[PBEsol+DMFT] geikielite (MgTiO3), copper replacing titanium (Cu_Ti), x_Cu = 7.14%: largest lasting moment of a d shell in the paramagnet = 0.514 μB, largest instantaneous moment of a d shell = 0.993 μB
[PBEsol] LaSc3Al8 [Cm], neutral Al vacancy (site 4 of 4), 36-atom cell, from the pure elements: formation energy = 1.89 eV
[r²SCAN+rVV10] potassium silver titanium selenide K2Ag2TiSe4 [C222, No. 21], neutral titanium vacancy defect (Vac_Ti), 36-atom supercell (remark: doubtful: the moment doesn't fit the electron count, so bands are partly filled on this k-mesh): net spin moment of the cell = 3.541 μB, largest spin moment on one atom = 0.456 μB
[r2SCAN] ScIn2N3 [Immm], (010) surface, 9.3 Å film: electron affinity = 3.21 eV
[PBEsol] KGeNO(1 0 0) slab [Pca21, No. 29], film thickness 5.7 Å: surface energy = 0.82 J/m²
[PBEsol] TiHf2NbO8 [P1]: density of states within about 0.4 eV of the Fermi level = 0.455 states/eV per atom, spin polarisation near the Fermi level = 41.25 %, largest spin moment on one atom = 0.352 μB
[PET-MAD-S 1.6+D3(BJ) (machine-learned potential)] BiSF [P3m1, No. 156]: formation energy = -1.41 eV per atom
[PBEsol] ordered K0.6Na0.4I(0 1 0) slab [Immm, No. 71], film thickness 6.8 Å: electron affinity = 1.89 eV
[PBEsol] Fe4NiAl5 [P4/mmm]: lattice constant a = 2.856 Å, lattice constant c = 14.14 Å
[HISS] ZnInNO(1 0 0) slab [Pca21, No. 29], film thickness 8.8 Å: computed smallest direct gap = 2.252 eV
[PBEsol] Eu2PI(11-20) slab [R-3m, No. 166], film thickness 4.3 Å: ionization energy = 2.58 eV
[PBEsol] Y-Ir-Ni compound Y2IrNi [Amm2, No. 38], (0 1 0) surface plane, film thickness 3.9 Å: computed band gap = 0.00 eV
[LDA] RhCu7 [Fm-3m], neutral Cu vacancy (next to 12 Cu), 32-atom cell (remark: doubtful: the k-mesh, or the interpolation on it, may be too coarse): density of states within about 0.4 eV of the Fermi level = 0.501 states/eV per atom
[r2SCAN] Bi3Se3O [P63/m, No. 176], fluorine replacing oxygen (F_O), 1 of 4 replaced: substitution energy = -0.16 eV
[PBEsol] Y8As3Te4S [R-3m, No. 166], chlorine replacing tellurium (Cl_Te) (site 2 of 2), x_Cl = 25%: density of states within about 0.4 eV of the Fermi level = 0.401 states/eV per atom
[PBEsol] Pd-In-Sn compound Pd8InSn2 [Immm, No. 71]: bulk modulus = 158 GPa
[r²SCAN+D3(BJ)-ATM] Ti3C2Si MAX phase, aluminum replacing titanium (Al_Ti) (6-fold site), 1 of 24 replaced: density of states within about 0.4 eV of the Fermi level = 0.290 states/eV per atom
[HSE06] magnesium boride (MgB7) [Imma], Zn substituting for B (site 1 of 5), 1-in-28 replacement: computed widest gap near the Fermi level = 1.011 eV, computed gap between filled and empty levels = 0.000 eV; vs expt.: undoped MgB7 (Imma): band gap = 1.9 eV (single crystal, UV-vis spectroscopy)
[PBEsol+SOC] Rh-Pt compound RhPt4, (110)-oriented film, slab thickness ca. 9 Å, Miller indices {210} in the underlying cubic lattice, Ni substitution at the outermost Pt positions: density of states within about 0.2 eV of the Fermi level = 1.832 states/eV per atom, largest spin moment on one atom = 0.442 μB, largest orbital moment on one atom, in size = 0.042 μB
[r²SCAN+D4] Ba3As2P [P-62m, No. 189], neutral interstitial oxygen atom (O_i), 36-atom supercell, referenced to the pure elements: formation energy = -3.37 eV
[r²SCAN0] titanium niobium vanadium oxide Ti2NbVO8 [Immm, No. 71], zirconium replacing titanium (Zr_Ti), 1 of 8 replaced (remark: doubtful): computed widest gap near the Fermi level = 3.442 eV
[PBEsol] GeTe, selenium replacing tellurium (Se_Te) in a sheet, x_Se = 11.1%: density of states within about 0.4 eV of the Fermi level = 0.002 states/eV per atom
[HSE06] Ba-Au-In compound BaAu4In6 [P-6m2, No. 187], neutral gold-on-indium antisite defect (Au_In) (11-fold site), 33-atom supercell, referenced to the pure elements (remark: doubtful: it includes the strain energy of another functional's geometry): formation energy = 0.13 eV
[SevenNet-0 (machine-learned potential)] Hf4C3S [R-3m, No. 166], neutral interstitial oxygen atom (O_i), 32-atom supercell, referenced to the pure elements: formation energy = -0.78 eV
[MACE-MPA-0 (machine-learned potential)] Sr3CaRh2Ag2N2 [Fmmm, No. 69]: shear modulus (Hill average) = 27.76 GPa, Young's modulus (Hill average) = 70.53 GPa, highest zone-centre vibration of the computed cell = 579.6 cm⁻¹, energy of mixing from Ca2RhAgN and Sr2RhAgN in the P4/mmm structure = 11.56 meV/atom, Poisson's ratio (Hill average) = 0.271, longitudinal speed of sound in a polycrystal = 3.950 km/s
[PBEsol] cesium strontium manganese bromide Cs2SrMnBr6 [P-3m1, No. 164], (10-10) surface plane, film thickness 6.7 Å: largest spin moment on one atom = 4.473 μB
[HSE06] calcium nickel silicide CaNiSi3 [I4mm, No. 107], (1 0 0) surface plane, film thickness 8.1 Å (remark: doubtful: it includes the strain energy of another functional's geometry): surface energy = 1.02 J/m²
[EV93] gold gallium selenide AuGaSe2 [P42/m, No. 84]: computed smallest direct gap = 3.046 eV
[r2SCAN] Ga4AlP3As2 [R3m, No. 160], silicon replacing gallium (Si_Ga) (site 1 of 4), 1 of 16 replaced: lattice constant a = 3.929 Å, lattice constant c = 47.63 Å, mean distance from the doped site to its 4 nearest neighbours = 2.355 Å, change in volume per atom = -0.225 %
[PBEsol] calcium indium telluride CaIn2Te4 [Cccm, No. 66], bromine replacing tellurium (Br_Te) (site 2 of 2), 1 of 16 replaced: computed widest gap near the Fermi level = 0.435 eV, computed gap between filled and empty levels = 0.000 eV
[PBEsol] ordered Hf0.5Ti0.5Ag(1 1 0) slab [P4mm, No. 99], film thickness 9.4 Å: work function = 4.34 eV
[r²SCAN+SOC] Ga3AlPAs3 [Pc, No. 7], tin replacing aluminum (Sn_Al), 1 of 4 replaced (remark: doubtful: it includes the strain energy of another functional's geometry): substitution energy = 1.42 eV